compound & symmetry & system & functional & remark & formation energy [eV/atom] & experiment \\
\hline
MgPb$_2$S$_2$Se & P3m1 & - & GGA-PBEsol & - & -0.78 & - \\
AuInO2 & P63/mmc & - & PBEsol+D3(BJ) & doubtful: it includes the strain energy of another functional's geometry & -0.98 & - \\
ordered Sr$_{0.5}$Ca$_{0.5}$HfO$_3$ & P4/mmm & - & GGA-PBEsol & - & -3.41 & - \\
Pb$_6$SSe$_2$Te$_3$ & C2 & - & LAK & doubtful: it includes the strain energy of another functional's geometry & -0.58 & - \\
ordered Ba$_{0.5}$Sr$_{0.5}$ZrO$_3$ & P4/mmm & - & GGA-PBEsol & - & -3.39 & - \\
C$_6$Si$_5$Ta & R3 & - & PET-OMAD-S (machine-learned potential) & - & -0.07 & - \\
Sn$_2$Te$_3$Zn & P$\bar{3}$m1 & - & vdW-DF-cx & - & -0.26 & - \\
CdClGeP & P3m1 & - & optB88-vdW & doubtful: it includes the strain energy of another functional's geometry & -0.08 & - \\
AlN$_2$Y & R$\bar{3}$m & - & PET-MAD-S 1.6 (machine-learned potential) & - & -1.48 & - \\
BiGa & Pm$\bar{3}$m & - & MACE-MPA-0 (machine-learned potential) & - & 0.09 & - \\
FS$_3$ScSr$_2$ & I4mm & - & SevenNet-0 (machine-learned potential) & - & -2.29 & - \\
ordered Ta$_{0.5}$Nb$_{0.5}$WS$_2$Se$_2$ & P$\bar{6}$m2 & - & DFT-LDA & - & -0.93 & - \\
Ca$_2$I$_2$O & Cmmm & - & MACE-MPA-0+D3(BJ) (machine-learned potential) & - & -2.16 & - \\
PdSiV$_6$ & Pm$\bar{3}$ & - & PW91 & doubtful: it includes the strain energy of another functional's geometry & -0.28 & - \\
ordered GaSe$_{0.875}$S$_{0.125}$ & P3m1 & - & PBE+D3 & doubtful: it includes the strain energy of another functional's geometry & -0.64 & - \\
zincblende CdS & - & - & MS2 & doubtful: it includes the strain energy of another functional's geometry & -0.65 & formation enthalpy = -148 kJ/mol (give or take 0.022, at 298 K, by oxide melt solution calorimetry) \\
AlAs$_3$BIn & Cm & - & GGA-PBEsol & - & -0.07 & - \\
CInTiZr & P$\bar{6}$m2 & - & PET-OMat-S (machine-learned potential) & - & -0.69 & - \\
CaCd$_2$O$_4$Zn & P3m1 & - & PBE+D3(BJ) & doubtful: it includes the strain energy of another functional's geometry & -1.57 & - \\
BiCdPSn & R3m & - & GGA-PBE & - & -0.02 & - \\
ordered SrZr$_{0.5}$Ti$_{0.5}$O$_3$ & Pmm2 & - & GGA-PBE & - & -3.18 & - \\
Ba$_2$FeTe$_3$ & P$\bar{6}$ & - & PET-OMat-S (machine-learned potential) & - & -0.78 & - \\
CoNi$_3$Si$_4$ & R3 & - & GGA-PBEsol & - & -0.57 & - \\
Mg2SnPBr3 & P4/mmm & - & PET-OMAD-S (machine-learned potential) & - & -0.91 & - \\
Si$_4$Ti$_3$W & Pmm2 & - & TPSS & doubtful: it includes the strain energy of another functional's geometry & -0.43 & - \\
Hf2Ru2AsP & P-6 & - & GGA-PBEsol & - & -0.98 & - \\
ordered Hf$_{0.5}$Ti$_{0.5}$RuO$_4$ & P2/m & - & GGA-PBE & - & -2.04 & - \\
Ba$_3$O$_9$SnTi$_2$ & Cmmm & - & r2SCAN meta-GGA & - & -3.09 & - \\
ordered PbZr$_{0.5}$Ti$_{0.5}$O$_3$ & Pmm2 & - & GGA-PBE & - & -2.40 & - \\
Cd$_2$Cl$_6$Hg & Immm & - & DFT-LDA & - & -0.96 & - \\
InN$_3$Sc$_2$ & C2/m & C2/m order with 39% unlike pairs & SevenNet-l3i5 (machine-learned potential) & - & -1.20 & - \\
CuO2 & Cmcm & - & PBE+D3(BJ) & - & -0.01 & - \\